First-principles data

PBEsol predicts that Ge6Ir7Ti4 (Im-3m) (cell parameters taken from Ti4Co7Ge6) has a nearest-neighbor distance averaged over all atoms of 2.422 Å and a mean first-shell distance at the Ir site of 2.377 Å.
PBEsol gives AgHF2 (R-3m) (at 8 GPa) a static dielectric constant κ of 9.1.
HSE06@PBE gives CdI2-type hafnium disulphide (strained +1.5% in shear between [1-100] and [0001]) a computed lowest direct band-gap energy E_dir of 2.787 eV.
SevenNet-0 (machine-learned potential) predicts that Bi4CaMn2Sr (P4mm) (remark: not the ground state) has a cell volume per atom of 29.0 Å³/atom.
GFN1-xTB (tight binding) predicts that CGe3Si (R3m) (-1% [0001] uniaxial strain) has a cell volume per atom of 19.3 Å³/atom.
PBE predicts that wurtzite gallium(III) arsenide (P6_3mc) (under biaxial strain of +1.2% in the (0001) plane) has a cell volume per atom of 24.2 Å³/atom. In experiments on unstrained GaAs (F-43m), the volume is 22.59 Å³/atom (diffraction).
PBEsol gives CsCdBr3 (caesium cadmium bromide) (P6_3/mmc) a lowest optical phonon frequency at Γ (imaginary shown as negative) of 20.65 cm-1, an average high-frequency dielectric constant of 3.568, a long-wavelength index of refraction (isotropic average) of 1.889 and an optical birefringence (extraordinary minus ordinary) of 0.044. In experiments on it, the refractive index is 1.76 (hexagonal, at 1000 nm).
PBE predicts that Zn3SSe2 (Imm2) has a cell volume per atom of 22.4 Å³/atom.
PET-MAD-S 1.6 (machine-learned potential) gives GeMoSi (I4mm) (under biaxial strain of +1% in the (001) plane) a cell volume per atom of 14.4 Å³/atom.
SevenNet-l3i5 (machine-learned potential) predicts that MgSiN2 (magnesium silicon nitride) (P3m1) has a cell volume per atom of 11.2 Å³/atom.
MACE-MPA-0 (machine-learned potential) predicts that Ru3IrO8 (C2/m) has a bulk modulus K of 239 GPa.
PBEsol gives As2SSb2SeTe4 (Imm2) a ΔHf of 0.05 eV per atom.
PBEsol gives ε-iron monosilicide (P2_13) (+2.4% [001] uniaxial strain) a strain energy per atom of 5.991 meV/atom and a uniaxial stress σ (positive in tension) of 7.330 GPa.
r²SCAN+rVV10 gives BiO6Sn2Ta (Pmm2) a ΔHf of -1.82 eV per atom.
PBEsol predicts that BiTaO4 (bismuth tantalate) (I4_1/amd) (-1% [001] uniaxial strain) has a cell volume per atom of 15.6 Å³/atom. In the lab, unstrained BiTaO4 (Pnna) shows a volume of 13.72 Å³/atom (diffraction).
r2SCAN gives In4AlP5 (R3m) a crystallographic density Dx of 4.324 g/cc, a nearest-neighbor distance averaged over all atoms of 2.493 Å, a unit-cell parameter a of 4.113 Å, a cell length c of 50.42 Å and an average nearest-neighbor distance at the 4-coordinate P site of 2.520 Å.
PBE gives Al4CuRu (P4/mmm) (under biaxial strain of +1.5% in the (110) plane) an electronic DOS in a window of about ±0.2 eV centered on the Fermi energy of 0.359 states/eV per atom, a strain energy per atom of 4.485 meV/atom and an average in-plane stress (σxx + σyy)/2 (tensile > 0) of 2.771 GPa.
PBE+D3(BJ) gives orthorhombic tungsten telluride a unit-cell parameter a of 3.488 Å, a b of 6.267 Å, a cell length c of 13.57 Å, a crystallographic density Dx of 9.831 g/cc and a nearest-neighbor distance averaged over all atoms of 2.746 Å. In experiments on it, a = 3.496, b = 6.282, c = 14.073 Å (orthorhombic Td, earlier experimental lattice parameter, on the paper's own axes) and the density is 9.49 g/cm³ (orthorhombic).
PET-MAD-S 1.6 (machine-learned potential) gives HfN4NbTa2 (Cmmm) (remark: without LO-TO splitting) a top zone-centre optical mode of 548 cm-1.
PBEsol gives TaMo (Pm-3m) (+5.4% shear strain between [001] and [110]) a nearest-neighbor distance averaged over all atoms of 2.699 Å, a smallest first-neighbour distance of molybdenum of 2.699 Å and a maximum first-shell Mo–neighbour separation r_max of 2.839 Å.
LDA predicts that perovskite AlNTi3 (6 GPa) has a lowest optical phonon frequency at Γ (imaginary shown as negative) of 130.0 cm-1.
GFN1-xTB (tight binding) predicts that SnSiGe8C2 (Cm) has an electronic DOS in a window of about ±0.4 eV centered on the Fermi energy of 0.352 states/eV per atom.
PET-MAD-S 1.6 (machine-learned potential) gives PbSnS2 (Cm) (-3% biaxial strain in the (010) plane) a cell volume per atom of 25.0 Å³/atom.
PBEsol gives CaO6Ru2Zr (R32) a cell volume per atom of 10.8 Å³/atom.